compound & space group & system & theory & remark & result & experiment \\
\hline
NiAuBi₂ & P3̄m1 & - & DFT-r2SCAN & - & V/N 22 Å3/atom & - \\
K₄H₃F & I4/mmm & - & DFT-r2SCAN & without LO-TO splitting & ω_max(Γ) 655 cm⁻¹ & - \\
TiV & Imma & - & SOGGA & - & V/N 15 Å3/atom & - \\
InAl₅P₆ & C222 & same cell size and shape as InAl₅As₆ & DD-RSH-CAM & - & computed band-gap energy 2.7 eV & - \\
La₂Cu₂Sn & Cmmm & - & DFT-PBEsol & - & V/N 23 Å3/atom & - \\
TiAs & P-6m2 & -3% biaxial strain in the (0001) plane, other dimensions held & LDA+SOC & - & density of states within about 0.2 eV of the Fermi energy 1.325 states/eV per atom; maximum site-projected spin moment 0.284 Bohr magnetons; largest absolute orbital contribution to an atom's magnetic moment 0.009 Bohr magnetons & - \\
ZrS₂ & Fd3̄m & - & DFT-r2SCAN & - & Poisson's ratio (Voigt–Reuss–Hill average) 0.224; longitudinal wave velocity of the polycrystalline aggregate 4.838 km s⁻¹; shear sound speed (polycrystalline) 2.885 km s⁻¹; Θ_D (elastic) 330.4 K & - \\
LuHOSe & P2₁/m & - & BLYP & doubtful & direction-averaged hole mass m_h (harmonic mean) 0.773 m0 & - \\
Li₅Pt & P4/mmm & - & HSEsol & - & computed band-gap energy 0.0 eV & - \\
KTlGeCl₅Br & Imm2 & - & DFT-r2SCAN & - & mean clamped-ion dielectric constant 3.392; isotropically averaged refractive index n(λ → ∞) 1.842 & - \\
ordered AlAs₀.₂Sb₀.₈ & I4̄ & - & PET-OMat-S+D3(BJ) (machine-learned potential) & - & wavenumber of the lowest-lying optical phonon at the Brillouin zone centre (negative if imaginary) 80.09 cm⁻¹; mean κ_lat (T = 300 K) 28.38 W m-1 K-1; κ_lat ⊥ c at 300 K 28.76 W m-1 K-1; c-axis lattice thermal conductivity at 300 K 27.63 W m-1 K-1; directionally averaged lattice thermal conductivity at 300 K without isotope scattering 28.77 W m-1 K-1 & - \\
Y2N & R-3m & - & DFT-HSE06 & - & V/N 21 Å3/atom & - \\
InGa₂NSb₂ & Cm & - & DFT-r2SCAN & - & wavenumber of the lowest-lying optical phonon at the Brillouin zone centre (negative if imaginary) 42.93 cm⁻¹ & - \\
cubic BaFeO₃ & Pm3̄m & (111) biaxial strain, ε = +2.4% & HISS & - & density of states within about 0.2 eV of the Fermi energy 0.092 states/eV per atom; DOS spin polarization near E_F 100 %; maximum site-projected spin moment 3.908 Bohr magnetons; strain energy per atom 15.60 meV/atom; mean in-plane stress (negative in compression) 8.135 GPa & - \\
alpha-TiAu & - & +3.38% [110]/[001] shear strain & DFT-PBEsol & - & density of states within about 0.2 eV of the Fermi energy 0.521 states/eV per atom; average v_F 4.134 10⁵ m/s; strain energy per atom 5.774 meV/atom; shearing stress 3.358 GPa & - \\
ScNiC₂ & Amm2 & - & TM & - & density of states within about 0.2 eV of the Fermi energy 0.360 states/eV per atom; average v_F 3.064 10⁵ m/s & - \\
ordered Mg₀.₂Cd₀.₈Te & R3m & - & DFT-PBEsol & doubtful & mean clamped-ion dielectric constant 8.139; isotropically averaged refractive index n(λ → ∞) 2.853 & - \\
Sr₂H₄SeS₃ & Cm & uniaxial strain ε = -2% along [001] & r²SCAN+D3(BJ) & without LO-TO splitting & ω_max(Γ) 2685 cm⁻¹ & - \\
K₂SeO₄ & I4/mmm & same cell size and shape as K₂TeO₄ & DFT (LDA) & - & density of states within about 0.2 eV of the Fermi energy 0.340 states/eV per atom & - \\
spinel CdIn₂O₄ & - & uniaxial strain ε = +0.5% along [001] & DFT-HSE06 & - & density 6.942 g/cm^3; mean distance to the closest neighbouring atom 2.184 Å; shortest center-to-vertex distance in the Cd coordination polyhedron 2.202 Å; longest Cd–neighbour distance in the first coordination sphere 2.202 Å; average transverse strain -0.196 % & unstrained CdIn2O4 (spinel, Fd-3m): density 6.92 g/cm³ (powder) \\
BeAg₂TiSe₄ & I4̄ & at p = 1 GPa & DFT-r2SCAN & - & V/N 23 Å3/atom & - \\
RaAlInTe4 & I222 & -2.4% uniaxial strain along [100] & DFT-HSE06 & - & lattice constant a 6.790 Å; b 8.797 Å; lattice parameter c 8.956 Å; density 5.452 g/cm^3; mean distance to the closest neighbouring atom 2.810 Å; shortest center-to-vertex distance in the Ra coordination polyhedron 3.705 Å & - \\
Mg2HgZn2Se5 & R3m & - & DFT-PBEsol & - & V/N 25 Å3/atom & - \\
CsKLuInCl₆ & R3 & same cell size and shape as CsKScInCl₆ & r²SCAN+D3(BJ) & - & mean clamped-ion dielectric constant 3.016; isotropically averaged refractive index n(λ → ∞) 1.737; linear birefringence (e-ray index minus o-ray index) -0.028 & - \\
VSnS₂Te₂ & P3m1 & - & PBEsol+DMFT & - & computed band-gap energy 0.0 eV & - \\
BeZn₃S₄ & Amm2 & - & DFT-PBEsol & - & static k value 9 & - \\
BeAg₂GeS₄ & I4̄ & +2.25% [110]/[001] shear strain & DFT-HSE06 & - & computed band-gap energy 2.7 eV & - \\
N & P1̄ & - & r²SCAN+D3(BJ) & doubtful: the differences between the cells may be largely numerical noise or rounding; without LO-TO splitting & ω_max(Γ) 2415 cm⁻¹ & N2 (Pa-3): highest zone-centre phonon 2328 cm⁻¹ (Raman) \\
rock salt CaO & Fm3̄m & uniaxial strain ε = -0.8% along [110] & TPSSh & - & computed band-gap energy 4.7 eV & unstrained CaO (Fm-3m): band gap 7.0 eV \\
Sn₂GeC₉ & P3m1 & - & DFT-PBEsol & without LO-TO splitting & ω_max(Γ) 1143 cm⁻¹ & - \\
BaCa₂Y & P4/mmm & - & DFT-PBEsol & - & enthalpy of formation 0.1 eV/atom & - \\
BaSrF2Br2 & P4mm & - & revTPSS & doubtful: it includes the strain energy of another functional's geometry & enthalpy of formation -3.2 eV/atom & - \\